Q: What does r2SCAN give for a PdSn₄(0 0 1) slab (Ccce, No. 68) (6.4 Å film)?
A: The workfunction is 4.24 eV.

Task: estimate the PBEsol result for Ba₄HfO₁₂Pb₂Zr (I4/mmm, No. 139).
Answer: m_e* 0.20 mₑ

Measurements on PbS (Fm-3m) find a shear modulus of 32.6 GPa (galena, isotropic mean value for mineral), a Young's modulus of 68.95 GPa (polycrystal, resonant ultrasound spectroscopy), a C11 of 127 GPa (galena, single crystal, 298 K), a C12 of 29.8 GPa (300 K), a C44 of 25 GPa (galena, single crystal, 298 K) and a Poisson's ratio of 0.27 (295 K, Voigt-Reuss-Hill average of measured elastic constants).
Task: estimate the MACE-MPA-0 (machine-learned potential) result for rock-salt PbS.
Answer: G_VRH 25.23 GPa, VRH Young's modulus 64.80 GPa, C11 112.9 GPa, C12 18.52 GPa, C44 16.14 GPa and Poisson's ratio (Voigt–Reuss–Hill average) 0.284

Task: estimate the PBEsol result for Al_{Zn} in L12 NbZn₃ (1 in 24).
Answer: electronic density of states near the Fermi level (within about 0.4 eV) 0.329 states/eV per atom

Task: estimate the r2SCAN result for Cd₄Mg₂STe₅ (Cm, No. 8).
Answer: enthalpy of formation -0.78 eV atom⁻¹

Q: What does PBE+D3(BJ) give for S₄Se₂Sn₂Ti (Cm, No. 8)?
A: The lattice parameter a is 13.14 angstrom, the unit-cell parameter b is 3.640 angstrom, the c lattice constant is 8.699 angstrom and the conventional unit-cell parameter β is 104.4 deg.

Q: What does HSE06 give for LuNbO₈Si₂ (I4̄m2, No. 119)?
A: The calculated bandgap is 4.36 eV.

Q: What does PBEsol give for LaSbSc (I4/mmm, No. 139)?
A: The electronic density of states near the Fermi level (within about 0.4 eV) is 1.374 states/eV per atom.

Q: What does LDA give for a CrCuS₂(112̄0) slab (R3m, No. 160) (5.2 Å film)?
A: The workfunction is 5.03 eV.

Q: What does vdW-DF-C09 give for a nanosheet of MoO₆W (Pm, No. 6) (2 layers) (remark: doubtful)?
A: The IP is 7.52 eV.

In experiments on LaNbO4 (C2/c), the volume is 13.95 Å³/atom (diffraction).
Task: estimate the MACE-MPA-0 (machine-learned potential) result for scheelite LaNbO₄.
Answer: average volume per atom 14.5 Å3/atom

Task: estimate the PBE result for neutral Hᵢ in face-centered cubic Ir (27-atom cell, from the pure elements) (remark: doubtful).
Answer: formation energy 1.06 eV